PrCrSe3 (Pnma) by r2SCAN+rVV10 => volume 22.1 Å³/atom
FeAl2Se4 (P-3m1) by r2SCAN+rVV10 => volume 23.2 Å³/atom
WRu3 (P-6m2) by r2SCAN+rVV10 => volume 14.0 Å³/atom
Y6C2N (C2/m) by r2SCAN => volume 22.4 Å³/atom
CdInPS (R3m) by r2SCAN => volume 25.6 Å³/atom
In2BiAs (P-4m2) by r2SCAN+rVV10 => volume 32.7 Å³/atom
Sr5Sn2P6 (Pbam) by r2SCAN+rVV10 => volume 26.8 Å³/atom
YIr2B2C (I4/mmm) by r2SCAN => volume 12.5 Å³/atom
Cu2CdSiSe2S2 (C2) by r2SCAN => volume 20.7 Å³/atom
ErVO4 (I41/a) by r2SCAN => volume 11.5 Å³/atom [measured: ErVO4 (I41/amd): volume = 13.17 Å³/atom (diffraction)]
CsMgH3 (R-3m) by r2SCAN => volume 16.6 Å³/atom
L12 YbTl3 by r2SCAN => volume 27.1 Å³/atom
ZnIn2Te4 (P2/m) by r2SCAN+rVV10 => volume 32.8 Å³/atom
Nb6Mo5Pt (Immm) by r2SCAN => volume 16.6 Å³/atom
CdSeO3 (Pnma) by r2SCAN+rVV10 => volume 13.4 Å³/atom [measured: volume = 13.43 Å³/atom (298 K, diffraction)]
MgCrVO4 (Imma) by r2SCAN+U => volume 10.5 Å³/atom
YCuS2 (Pnma) by r2SCAN => volume 20.7 Å³/atom [measured: volume = 21.06 Å³/atom (diffraction)]
Ca2ScO3 (P-3m1) by vdW-DF-cx => volume 12.4 Å³/atom
Cu3BS4 (I-42m) by r2SCAN+rVV10 => volume 15.5 Å³/atom
CaNi2Sn (Pmma) by r2SCAN => volume 18.2 Å³/atom
Ti2CSe (P63/mmc) by r2SCAN => volume 13.4 Å³/atom
CdZn3S4 (P3m1) by r2SCAN => volume 20.9 Å³/atom
SrAg2Se2 (P-3m1) by r2SCAN => volume 24.8 Å³/atom
Ag2CdGeS4 (I-4) by r2SCAN+rVV10 => volume 22.7 Å³/atom